According to r2SCAN, Ba2LuAsO6 (space group No. 225) has a mean atomic volume of 13.5 Å³/atom.
At the PBEsol level, Ag2Al2Se3Te (space group No. 5) (-3% (001) biaxial strain) (remark: doubtful) shows a one-third of the trace of the high-frequency dielectric tensor of 7.932 and a directionally averaged long-wavelength refractive index of 2.816.
According to r2SCAN, LiCuGa2Se4 (space group No. 121) (+0.5% axial strain in the [100] direction) has a min. optical phonon freq. at Γ (imag. as negative) of 71.05 cm^-1.
According to optB88-vdW, NbSi3C4 (space group No. 8) has an electronic density of states near the Fermi level (within about 0.2 eV) of 0.359 states/eV per atom.
According to PET-OMat-S+D3(BJ) (machine-learned potential), YKSe2 (space group No. 164) has a ΔEf of -1.78 eV atom⁻¹.
At the PBEsol level, Rb2ZnF6 (space group Fm-3m) (on the lattice of Rb2HgF6) (remark: doubtful: a missing or small moment may come from starting with too little spin, or none) shows an electronic density of states near the Fermi level (within about 0.2 eV) of 1.180 states/eV per atom.
At the PBEsol level, B2PAs (space group P-4m2) (at 16 GPa) shows a min. optical phonon freq. at Γ (imag. as negative) of 239.8 cm^-1, an average lattice thermal conductivity at room temperature of 585.3 W/mK, an in-plane (⊥ c) lattice thermal conductivity at room temperature of 641.0 W/mK, a c-axis component of the lattice thermal conductivity tensor at room temperature of 473.8 W/mK and an isotropic average of the lattice thermal conductivity tensor at room temperature in the absence of isotopic disorder of 651.1 W/mK.
According to TASK, NaLiGa2Se4 (space group I-4) has a conduction-band effective mass of 0.46 m_e.
At the PBEsol level, RuNi5Sn2 (space group No. 139) shows a mean atomic volume of 13.0 Å³/atom.
At the r²SCAN+rVV10 level, Zr3S4Te2 (space group No. 164) (under 3 GPa) shows an electronic density of states near the Fermi level (within about 0.2 eV) of 0.221 states/eV per atom.
According to r2SCAN, Au2CdGeSe2Te2 (space group No. 42) has a mean atomic volume of 28.8 Å³/atom.
According to PBEsol, Al2SnSe (space group I-42d) (+1% biaxial strain in the (110) plane) has a min. optical phonon freq. at Γ (imag. as negative) of 61.35 cm^-1.
At the SOGGA level, CsOsF6 (space group R-3m) (+3.6% shear strain between [1-100] and [11-20]) shows a min. optical phonon freq. at Γ (imag. as negative) of -30.82 cm^-1.
At the PET-MAD-S 1.6 (machine-learned potential) level, Mg3Zr2TiPd6 (space group No. 71) shows a compression modulus of 112 GPa.
As measured, SiC (cubic, F-43m) has a smallest direct gap of 6.0 eV (300 K). According to MS-PBEl, SiC (space group No. 136) has a calculated smallest valence-to-conduction band gap at the same k-point of 3.209 eV.
When unstrained PtSn2 (Fm-3m) is measured, the volume is 22.19 Å³/atom (diffraction). At the PBEsol level, fluorite-type PtSn2 (space group No. 225) (-1.2% (110) biaxial strain) shows a mean atomic volume of 22.2 Å³/atom.
At the MACE-MPA-0 (machine-learned potential) level, ordered Ta3.5Nb0.5Pt (space group No. 38) shows a Voigt–Reuss–Hill shear modulus of 57.78 GPa, a Young's modulus E in the Hill approximation of 158.4 GPa, a highest Γ-point phonon frequency of the simulation cell of 184.1 cm^-1, a formation energy referenced to the Fmmm phases of Nb4Pt and Ta4Pt of -0.792 meV per atom, a VRH Poisson's ratio of 0.371 and a longitudinal sound velocity vl (polycrystalline) of 4.130 km/s.
At the r2SCAN level, CsCaP (space group P4/nmm) shows a hole effective mass mh* harmonically averaged over directions of 1.244 m_e.
According to PBEsol, Pt2CuGa (space group I4/mmm) (remark: without LO-TO splitting) has a highest Γ-point phonon frequency of 216 cm^-1.
At the r2SCAN level, CsBeBrCl2 (space group No. 9) (-1.2% axial strain in the [100] direction) (remark: without LO-TO splitting) shows a highest Γ-point phonon frequency of 605 cm^-1.
According to HSE06, BaYZn (space group No. 123) has a calculated band gap Eg of 0.00 eV.
According to r2SCAN, Ti3NbMoAl (space group No. 139) (remark: without LO-TO splitting) has a highest Γ-point phonon frequency of 319 cm^-1.
According to HSE06, Sr2GeO4 (space group No. 40) has a calculated smallest valence-to-conduction band gap at the same k-point of 4.981 eV.
According to MS-B86bl, B4Al3Sb4As3 (space group No. 160) (remark: doubtful: it includes the strain energy of another functional's geometry) has a ΔEf of 0.13 eV atom⁻¹.
At the PBEsol level, Pb3GeS4 (space group No. 166) shows a mean atomic volume of 23.9 Å³/atom.
At the PBEsol level, Mg4RhAu (space group P4/mmm) (remark: without LO-TO splitting) shows a highest Γ-point phonon frequency of 343 cm^-1.
In experiments on unstrained BiCuOS0.5Se0.5 (alloy, P4/nmm), the band gap is 0.89 eV (infrared diffuse reflectance). According to r²SCAN+D3(BJ), Cu2Bi2O2SSe (space group No. 99) (-2.4% axial strain in the [001] direction) has a calculated band gap Eg of 0.71 eV.
According to HSE06, Pd2In3 (space group No. 164) (-1% axial strain in the [11-20] direction) (remark: doubtful: differences from other cells or methods may come from unequal k-meshes, smearings or other settings; without LO-TO splitting) has a highest Γ-point phonon frequency of 184 cm^-1.
According to HISS, B2Al2NAs2P (space group No. 1) has a mean atomic volume of 14.0 Å³/atom.
According to r²SCAN+D3(BJ), Sr2SCl2 (space group No. 164) has a crystallographic density Dx of 3.270 g cm⁻³, a mean nearest-neighbor separation of 2.914 Å, a lattice parameter a of 4.441 Å and a ⟨dNN⟩ (Sr site, 6-fold coordination) of 2.972 Å.
At the HSE06 level, AlAsO4 (space group No. 4) (lattice fixed to that of AlPO4) shows a mean nearest-neighbor separation of 1.670 Å and a ⟨dNN⟩ (As site, 4-fold coordination) of 1.663 Å.
According to PBEsol, Zn6S5Se (space group No. 156) (remark: without LO-TO splitting) has a highest Γ-point phonon frequency of 336 cm^-1.